Calculated properties

| Compound | Space group | Case | Functional | Remark | Result | expt. |
|---|---|---|---|---|---|---|
| (100) tetragonal MoNi₄ surface | I4/m, no. 87 | 8.5 Å thick film | DFT-HSE06 | - | calculated energy gap 0.00 eV | bulk MoNi4 (I4/m): band gap = 0 eV (metallic, no gap) |
| (100) triclinic FrGaSSe surface | P1̄, no. 2 | 16.6 Å thick film | DFT-HSE06 | - | calculated direct band gap 3.325 eV | - |
| (100) tetragonal MgCd₄Se₅ surface | I4̄, no. 82 | 4.8 Å thick film | DFT-r2SCAN | - | ionisation energy 6.13 eV | - |
| Zr2TaS6 | - | sheet | DFT-HSE06 | doubtful | D(E) averaged from about 0.4 eV below to about 0.4 eV above EF 0.309 states/eV per atom | - |
| tetragonal Mn₃Co | P4/mmm, no. 123 | Ni(Co) center, 1 in every 8 substituted | DFT-r2SCAN | doubtful: the cell may not be fully relaxed | ΔE_sub 0.25 eV | - |
| (101̄0) hexagonal BaMgAu surface | P6̄2m, no. 189 | 21.0 Å thick film | DFT-r2SCAN | - | specific surface energy 0.59 J/m2 | - |
| monoclinic Sn₅Ge₆C | Cm, no. 8 | neutral Sn(Ge) center (site 5 of 6), 36-atom host supercell | DFT-HSE06 | - | D(E) averaged from about 0.4 eV below to about 0.4 eV above EF 0.077 states/eV per atom | - |
| (100) tetragonal SrBe₂PAs surface | I4mm, no. 107 | 5.6 Å thick film | DFT-HSE06 | doubtful: the cells may differ in a second way, such as a distortion that only some of them made, so their differences needn't come from the stated change | calculated energy gap 0.27 eV | - |
| hexagonal AgCuO₂ | P6₃/mmc, no. 194 | neutral V(O) center, pure-element reservoirs, 32-atom supercell | DFT-r2SCAN | - | E_form 1.76 eV | - |
| triclinic Ni₂Cu₁₃ | P1̄, no. 2 | neutral Cᵢ center, 30-atom host supercell, Cu-rich regime | DFT-r2SCAN | - | E_form 2.22 eV | - |
| (101̄0) rhombohedral Sc₃Rh₄Cu surface | R3̄m, no. 166 | 6.4 Å thick film | DFT-PBEsol | - | D(E) averaged from about 0.2 eV below to about 0.2 eV above EF 0.567 states/eV per atom | - |
| RuRh4 | R-3m | (10-11) surface, 6.9 Å film | DFT-PBEsol | - | specific surface energy 2.91 J/m2 | - |